Simulation summary

crystal	symmetry	functional	result	experiment
Sc5Ga2O2	Imma	phonons alone in r2SCAN, at 300 K	r2SCAN electron mean free path at room temperature, including any spin-orbit correction 2.8 nm; r2SCAN electron-phonon resistivity at room temperature, SOC-corrected where applicable 125.65 micro-ohm cm	-
V3Rh2	I4/mmm	phonons alone in r2SCAN, at 300 K	r2SCAN electron mean free path at room temperature, including any spin-orbit correction 2.2 nm; r2SCAN electron-phonon resistivity at room temperature, SOC-corrected where applicable 46.88 micro-ohm cm	-
ZrMoGe	Pnma	phonons alone in r2SCAN, at 300 K	r2SCAN electron mean free path at room temperature, including any spin-orbit correction 6.2 nm; phonon contribution to the electrical resistivity at room temperature 39.59 micro-ohm cm	-
Nb3BeC	Cmcm	phonons alone in r2SCAN, at 300 K	r2SCAN electron mean free path at room temperature, including any spin-orbit correction 5.2 nm; phonon contribution to the electrical resistivity at room temperature 28.52 micro-ohm cm	-
Ca3Ir4Ge4	I-43m	the Boltzmann equation for a metal (on r2SCAN's electron-phonon coupling, with PBEsol's spin-orbit correction)	r2SCAN electron mean free path at room temperature, including any spin-orbit correction 2.4 nm; phonon contribution to the electrical resistivity at room temperature 195.05 micro-ohm cm; r2SCAN resistivity of a square wire of width 8 nm at room temperature, including any spin-orbit correction 241.3 micro-ohm cm; r2SCAN Drude scattering time τ of electrons at room temperature, including any SOC correction 6.6 fs; resistivity anisotropy ρ_max/ρ_min (r2SCAN, with any spin-orbit correction) 1.00; electrical resistivity due to phonon scattering at room temperature in the direction of highest conductivity (r²SCAN plus any spin-orbit coupling correction) 195.05 micro-ohm cm	resistivity 400 μΩ cm (polycrystal, 300 K, four-probe)
DyCd2	P6/mmm	phonons alone in r2SCAN, at 300 K	r2SCAN electron mean free path at room temperature, including any spin-orbit correction 4.7 nm; phonon contribution to the electrical resistivity at room temperature 29.03 micro-ohm cm	-
Sr2NiSi3	P-62m	phonons alone in r2SCAN, at 300 K	r2SCAN electron mean free path at room temperature, including any spin-orbit correction 6.0 nm; r2SCAN electron-phonon resistivity at room temperature, SOC-corrected where applicable 35.84 micro-ohm cm	-
Ti6C5	C2/m	phonons alone in r2SCAN, at 300 K	r2SCAN electron mean free path at room temperature, including any spin-orbit correction 12.2 nm; r2SCAN electron-phonon resistivity at room temperature, SOC-corrected where applicable 16.21 micro-ohm cm	-
Mg3Ag4	I4/mmm	phonons alone in r2SCAN, at 300 K	r2SCAN electron mean free path at room temperature, including any spin-orbit correction 22.0 nm; r2SCAN electron-phonon resistivity at room temperature, SOC-corrected where applicable 4.65 micro-ohm cm	-
η2-CuAl	-	phonons alone in r2SCAN, at 300 K	r2SCAN electron mean free path at room temperature, including any spin-orbit correction 26.8 nm; phonon contribution to the electrical resistivity at room temperature 4.79 micro-ohm cm	resistivity 11.4 μΩ cm
TiTa2AlC2	P63/mmc	the Boltzmann equation for a metal (on r2SCAN's electron-phonon coupling, with PBEsol's spin-orbit correction)	r2SCAN electron mean free path at room temperature, including any spin-orbit correction 10.6 nm; phonon contribution to the electrical resistivity at room temperature 20.21 micro-ohm cm; r2SCAN resistivity of a square wire of width 8 nm at room temperature, including any spin-orbit correction 28.0 micro-ohm cm; r2SCAN Drude scattering time τ of electrons at room temperature, including any SOC correction 17.3 fs; resistivity anisotropy ρ_max/ρ_min (r2SCAN, with any spin-orbit correction) 3.67; electrical resistivity due to phonon scattering at room temperature in the direction of highest conductivity (r²SCAN plus any spin-orbit coupling correction) 15.31 micro-ohm cm	-
β1-Mg3In	-	phonons alone in r2SCAN, at 300 K	r2SCAN electron mean free path at room temperature, including any spin-orbit correction 12.6 nm; r2SCAN electron-phonon resistivity at room temperature, SOC-corrected where applicable 10.50 micro-ohm cm	-
Ca3LaIn4	R-3m	phonons alone in r2SCAN, at 300 K	r2SCAN electron mean free path at room temperature, including any spin-orbit correction 4.8 nm; phonon contribution to the electrical resistivity at room temperature 37.48 micro-ohm cm	-
YPtGa	Pnma	the Boltzmann equation for a metal (on r2SCAN's electron-phonon coupling, with PBEsol's spin-orbit correction)	r2SCAN electron mean free path at room temperature, including any spin-orbit correction 4.5 nm; r2SCAN electron-phonon resistivity at room temperature, SOC-corrected where applicable 42.79 micro-ohm cm; r2SCAN resistivity of a square wire of width 8 nm at room temperature, including any spin-orbit correction 43.4 micro-ohm cm; r2SCAN Drude scattering time τ of electrons at room temperature, including any SOC correction 8.4 fs; ratio of the resistivity along the least conductive direction to that along the most conductive 2.18; phonon contribution to the resistivity at room temperature along the best-conducting axis 32.95 micro-ohm cm	-
LuZr2N3	Immm	the Boltzmann equation for a metal (on r2SCAN's electron-phonon coupling, with PBEsol's spin-orbit correction)	r2SCAN electron mean free path at room temperature, including any spin-orbit correction 6.6 nm; r2SCAN electron-phonon resistivity at room temperature, SOC-corrected where applicable 15.64 micro-ohm cm; r2SCAN resistivity of a square wire of width 8 nm at room temperature, including any spin-orbit correction 23.0 micro-ohm cm; Drude relaxation time at room temperature 6.67 fs; resistivity anisotropy ρ_max/ρ_min (r2SCAN, with any spin-orbit correction) 1.35; electrical resistivity due to phonon scattering at room temperature in the direction of highest conductivity (r²SCAN plus any spin-orbit coupling correction) 14.15 micro-ohm cm	-
La4N3F	Cmmm	phonons alone in r2SCAN, at 300 K	r2SCAN electron mean free path at room temperature, including any spin-orbit correction 5.5 nm; phonon contribution to the electrical resistivity at room temperature 32.61 micro-ohm cm	-
Sc2BC2	I4/mmm	phonons alone in r2SCAN, at 300 K	r2SCAN electron mean free path at room temperature, including any spin-orbit correction 8.0 nm; r2SCAN electron-phonon resistivity at room temperature, SOC-corrected where applicable 20.25 micro-ohm cm	-
hexagonal V2N	-	phonons alone in r2SCAN, at 300 K	r2SCAN electron mean free path at room temperature, including any spin-orbit correction 3.7 nm; r2SCAN electron-phonon resistivity at room temperature, SOC-corrected where applicable 37.14 micro-ohm cm	-
Zr5Pb3O	P6_3/mcm	the Boltzmann equation for a metal (on r2SCAN's electron-phonon coupling, with PBEsol's spin-orbit correction)	r2SCAN electron mean free path at room temperature, including any spin-orbit correction 2.6 nm; r2SCAN electron-phonon resistivity at room temperature, SOC-corrected where applicable 103.92 micro-ohm cm; r2SCAN resistivity of a square wire of width 8 nm at room temperature, including any spin-orbit correction 52.0 micro-ohm cm; r2SCAN Drude scattering time τ of electrons at room temperature, including any SOC correction 6.4 fs; ratio of the resistivity along the least conductive direction to that along the most conductive 5.77; phonon contribution to the resistivity at room temperature along the best-conducting axis 46.64 micro-ohm cm	-
Y5Zr3N8	R-3m	phonons alone in r2SCAN, at 300 K	r2SCAN electron mean free path at room temperature, including any spin-orbit correction 9.9 nm; phonon contribution to the electrical resistivity at room temperature 14.99 micro-ohm cm	-
Y3GeS2	P-3m1	phonons alone in r2SCAN, at 300 K	r2SCAN electron mean free path at room temperature, including any spin-orbit correction 6.3 nm; r2SCAN electron-phonon resistivity at room temperature, SOC-corrected where applicable 37.20 micro-ohm cm	-
La3MgO	Pm-3m	phonons alone in r2SCAN, at 300 K	r2SCAN electron mean free path at room temperature, including any spin-orbit correction 5.4 nm; r2SCAN electron-phonon resistivity at room temperature, SOC-corrected where applicable 26.02 micro-ohm cm	-
Sc5GeSe5	C2/m	phonons alone in r2SCAN, at 300 K	r2SCAN electron mean free path at room temperature, including any spin-orbit correction 12.2 nm; r2SCAN electron-phonon resistivity at room temperature, SOC-corrected where applicable 28.40 micro-ohm cm	-
Ti8C3N2	C2/m	phonons alone in r2SCAN, at 300 K	r2SCAN electron mean free path at room temperature, including any spin-orbit correction 5.9 nm; r2SCAN electron-phonon resistivity at room temperature, SOC-corrected where applicable 36.47 micro-ohm cm	-
NbS	P-6m2	phonons alone in r2SCAN, at 300 K	r2SCAN electron mean free path at room temperature, including any spin-orbit correction 4.6 nm; r2SCAN electron-phonon resistivity at room temperature, SOC-corrected where applicable 18.49 micro-ohm cm	-
RhZn	Pm-3m	phonons alone in r2SCAN, at 300 K	r2SCAN electron mean free path at room temperature, including any spin-orbit correction 17.2 nm; phonon contribution to the electrical resistivity at room temperature 4.70 micro-ohm cm	-
Hf5Al2C3	R-3m	the Boltzmann equation for a metal (on r2SCAN's electron-phonon coupling, with PBEsol's spin-orbit correction)	r2SCAN electron mean free path at room temperature, including any spin-orbit correction 10.6 nm; phonon contribution to the electrical resistivity at room temperature 20.17 micro-ohm cm; r2SCAN resistivity of a square wire of width 8 nm at room temperature, including any spin-orbit correction 24.7 micro-ohm cm; r2SCAN Drude scattering time τ of electrons at room temperature, including any SOC correction 17.2 fs; resistivity anisotropy ρ_max/ρ_min (r2SCAN, with any spin-orbit correction) 6.73; electrical resistivity due to phonon scattering at room temperature in the direction of highest conductivity (r²SCAN plus any spin-orbit coupling correction) 14.45 micro-ohm cm	-
V5Ru2Os	I4/mmm	the Boltzmann equation for a metal (on r2SCAN's electron-phonon coupling, with PBEsol's spin-orbit correction)	r2SCAN electron mean free path at room temperature, including any spin-orbit correction 4.5 nm; r2SCAN electron-phonon resistivity at room temperature, SOC-corrected where applicable 38.12 micro-ohm cm; r2SCAN resistivity of a square wire of width 8 nm at room temperature, including any spin-orbit correction 47.5 micro-ohm cm; Drude relaxation time at room temperature 10.2 fs; resistivity anisotropy ρ_max/ρ_min (r2SCAN, with any spin-orbit correction) 1.62; electrical resistivity due to phonon scattering at room temperature in the direction of highest conductivity (r²SCAN plus any spin-orbit coupling correction) 33.25 micro-ohm cm	-
Sc4SeS3	Cmmm	phonons alone in r2SCAN, at 300 K	r2SCAN electron mean free path at room temperature, including any spin-orbit correction 3.8 nm; r2SCAN electron-phonon resistivity at room temperature, SOC-corrected where applicable 43.00 micro-ohm cm	-
ScHf2N2	Immm	the Boltzmann equation for a metal (on r2SCAN's electron-phonon coupling, with PBEsol's spin-orbit correction)	r2SCAN electron mean free path at room temperature, including any spin-orbit correction 4.4 nm; phonon contribution to the electrical resistivity at room temperature 36.54 micro-ohm cm; r2SCAN resistivity of a square wire of width 8 nm at room temperature, including any spin-orbit correction 36.6 micro-ohm cm; r2SCAN Drude scattering time τ of electrons at room temperature, including any SOC correction 7.3 fs; resistivity anisotropy ρ_max/ρ_min (r2SCAN, with any spin-orbit correction) 1.81; electrical resistivity due to phonon scattering at room temperature in the direction of highest conductivity (r²SCAN plus any spin-orbit coupling correction) 26.98 micro-ohm cm	-
VW7	P4/mmm	the Boltzmann equation for a metal (on r2SCAN's electron-phonon coupling, with PBEsol's spin-orbit correction)	r2SCAN electron mean free path at room temperature, including any spin-orbit correction 23.0 nm; r2SCAN electron-phonon resistivity at room temperature, SOC-corrected where applicable 6.29 micro-ohm cm; r2SCAN resistivity of a square wire of width 8 nm at room temperature, including any spin-orbit correction 22.2 micro-ohm cm; Drude relaxation time at room temperature 23.0 fs; resistivity anisotropy ρ_max/ρ_min (r2SCAN, with any spin-orbit correction) 1.03; electrical resistivity due to phonon scattering at room temperature in the direction of highest conductivity (r²SCAN plus any spin-orbit coupling correction) 6.22 micro-ohm cm	-
Hf3CdN	Cmcm	the Boltzmann equation for a metal (on r2SCAN's electron-phonon coupling, with PBEsol's spin-orbit correction)	r2SCAN electron mean free path at room temperature, including any spin-orbit correction 3.9 nm; phonon contribution to the electrical resistivity at room temperature 45.06 micro-ohm cm; r2SCAN resistivity of a square wire of width 8 nm at room temperature, including any spin-orbit correction 30.4 micro-ohm cm; r2SCAN Drude scattering time τ of electrons at room temperature, including any SOC correction 9.0 fs; resistivity anisotropy ρ_max/ρ_min (r2SCAN, with any spin-orbit correction) 5.78; electrical resistivity due to phonon scattering at room temperature in the direction of highest conductivity (r²SCAN plus any spin-orbit coupling correction) 24.20 micro-ohm cm	-